First-principles data

We ran PBEsol+U on AgCuF6 in R-3 (+2.4% biaxial strain in the (11-20) plane, other dimensions held) (remark: doubtful: a missing or small moment may come from starting with too little spin, or none) and found that its largest local spin magnetic moment μ_spin is 0.004 Bohr magnetons. When Mg4GeSe5 in I4/m (biaxial ε∥ = +0.5%, (001) plane) is calculated with MACE-MPA-0 (machine-learned potential), the strain energy Es is 0.451 meV/atom and the average of the two in-plane principal stresses (tension taken as positive) is 0.667 GPa. We ran DFT (PBEsol) on Si2SnGe in Cc (+2% [001] uniaxial strain) and found that its cell volume per atom is 24.1 Å³/atom. We ran ωB97X on SnSi3 in Pmn21 and found that its computed VBM–CBM gap is 4.85 eV. When CV2 in P-3m1 (-1.2% [11-20] uniaxial strain) is calculated with DFT (LDA), the cell volume per atom is 10.3 Å³/atom. As measured, unstrained CV2 (Pbcn) has a volume of 10.99 Å³/atom (diffraction). When Mg2Ga2S2Se3 in P-3m1 is calculated with rVV10, the lowest optical phonon frequency at Γ (imaginary shown as negative) is 31.68 cm-1. We ran DFT (PBEsol) on Pb4Se2STe in Cm (+2% uniaxial strain along [001]) and found that its lowest optical phonon frequency at Γ (imaginary shown as negative) is 28.37 cm-1. When In3BN4 in P-43m (under 3 GPa) is calculated with DFT (LDA), the electronic density of states near the Fermi level (within about 0.2 eV) is 0.033 states/eV per atom.